First-principles data

[r2SCAN meta-GGA] RbCd(CO3)F (P-6m2): E_form = -1.89 eV atom⁻¹
[r2SCAN meta-GGA] OsTcHf₂ (Fm3̄m, No. 225): E_form = -0.67 eV atom⁻¹
[r2SCAN meta-GGA] SnInPd₂Ba (P4/nmm, No. 129): E_form = -0.72 eV atom⁻¹
[DFT (PBEsol)] In₂Mg (I4/mmm, No. 139): E_form = -0.07 eV atom⁻¹
[r2SCAN+rVV10] AlCs₃P₂ (Ibam, No. 72): E_form = -0.62 eV atom⁻¹
[r2SCAN meta-GGA] RbB₂F₇ (C2, No. 5): E_form = -3.14 eV atom⁻¹
[r2SCAN+D4] TeCl2F2 (P-421m): E_form = -1.48 eV atom⁻¹
[HSE06+D3] (NH4)2PdCl4 (P422): E_form = -0.72 eV atom⁻¹; vs observed: (NH4)2PdCl4 (P4/mmm): formation enthalpy = -204.8 kcal/mol
[r2SCAN meta-GGA] Mo₂HgPbS₄ (P3m1, No. 156): E_form = -0.68 eV atom⁻¹
[r2SCAN meta-GGA] OsHf₆Sb₂ (P6̄2m, No. 189): E_form = -0.54 eV atom⁻¹
[r2SCAN+U] LiNbO3-type ScFeO₃ (R3c, No. 161): E_form = -2.79 eV atom⁻¹
[r2SCAN+D4] Hg3SiSe2F6 (P-3m1): E_form = -2.07 eV atom⁻¹
[r2SCAN meta-GGA] AlLi₃F₆ (R3, No. 146): E_form = -3.47 eV atom⁻¹; vs observed: AlLi3F6 (C2/c): formation enthalpy = -3384 kJ/mol (298 K, NIST-JANAF thermochemical tables)
[r2SCAN meta-GGA] PbHf₂S (P6̄m2, No. 187): E_form = -0.83 eV atom⁻¹
[HSE06 hybrid DFT] SnGaSr (P6₃mc, No. 186): E_form = -0.55 eV atom⁻¹
[r2SCAN meta-GGA] Al₅Pt (I4/mcm, No. 140): E_form = -0.45 eV atom⁻¹
[DFT (PBEsol)] SnRhLi₂ (F4̄3m, No. 216): E_form = -0.49 eV atom⁻¹
[HSE06 hybrid DFT] Mg₅CaP₄ (P3̄m1, No. 164): E_form = -0.91 eV atom⁻¹
[r2SCAN+rVV10] orthorhombic CaBr₂: E_form = -2.29 eV atom⁻¹; vs observed: formation enthalpy = -682.8 kJ/mol, or -2.359 eV/atom
[r2SCAN+D4] MoWAs₂Te₂ (P6₃mc, No. 186), no spin: E_form = -0.18 eV atom⁻¹
[r2SCAN meta-GGA] AlTiSi (Cmcm, No. 63): E_form = -0.50 eV atom⁻¹
[r2SCAN+rVV10] CuRh₂Sb (I4/mmm, No. 139): E_form = -0.33 eV atom⁻¹
[r2SCAN+rVV10] NaBBr₄ (I4̄2m, No. 121): E_form = -0.95 eV atom⁻¹
[r2SCAN meta-GGA] Hf₃GeO₈ (P2, No. 3): E_form = -3.25 eV atom⁻¹